Simulation summary

## PtCuAl2 (P-6m2, hexagonal)
DFT-LDA results
remark: without LO-TO splitting
top zone-centre optical mode: 350 cm^-1

## WC-type MoP, +4.5% (10-10) biaxial strain
PET-OMat-S (machine-learned potential) results
remark: without LO-TO splitting
top zone-centre optical mode: 357 cm^-1
observed: unstrained MoP (P-6m2): highest zone-centre phonon = 409 cm⁻¹ (single crystal, Raman at room temperature)